First-principles data

At the DFT (r2SCAN) level, Zr3NbMo2N6 (Cm) shows a shortest Mo–neighbor distance in the first coordination shell of 2.204 Å and a distance from Mo to its farthest first-shell neighbor of 2.376 Å. At the vdW-DF2 level, As₂Ga₅P₃ (No. 160) shows a m_h* (harmonic average over directions) of 0.124 m_e. According to DFT (PBE), Ge₂PdPt₃Si₂ (No. 6) (+2.4% biaxial strain in the (001) plane) has a V/N of 16.5 Å³ per atom. At the PET-OMat-S (machine-learned potential) level, HgPbSSe (No. 160) shows an enthalpy of formation of -0.24 eV atom⁻¹. In experiments on unstrained EuTe (NaCl type, Fm-3m), the ordered moment is 6.94 μB (for Eu, extrapolated to 0 K). According to DFT (PBEsol), EuTe (No. 225) (+2% uniaxial strain along [111], other dimensions held) has a mean Fermi velocity ⟨v_F⟩ of 1.519 10⁵ m/s, a largest on-site spin moment of 6.606 μ_B, a strain-induced change in total energy of 1.956 meV/atom and a uniaxial stress σ (positive in tension) of 1.197 GPa. According to DFT (PBE), Cd₂HfO₆Ti (No. 87) has a CBM effective mass of 0.29 m_e. Experimentally, N4Sn3 (γ, spinel, Fd-3m) at ambient pressure has a band gap of 1.55 eV. According to rVV10, N₄Sn₃ (No. 220) (at 15 GPa) has a theoretical band gap of 0.90 eV. At the DFT (LDA) level, OsAl2 (Immm) shows a DOS within ~0.4 eV of E_F of 0.669 states/eV per atom and a largest on-site spin moment of 0.000 μ_B. As measured, MgZn3O4 (alloy, P63mc) has a band gap of 3.83 eV (film, optical absorption). At the HSE06@PBE level, MgZn3O4 (Pmm2) (+1.5% biaxial strain in the (001) plane, other dimensions held) shows a theoretical band gap of 2.81 eV. According to DFT (PBE), a sheet of TiSnS2Se2 (-1% biaxial strain in its plane) has a DOS within ~0.2 eV of E_F of 0.150 states/eV per atom. At the MS2 level, a sheet of ReMoO6 (remark: doubtful) shows a DOS within ~0.2 eV of E_F of 0.179 states/eV per atom. At the SevenNet-l3i5 (machine-learned potential) level, AlBi₂O₆Sc (No. 146) shows a V/N of 12.7 Å³ per atom.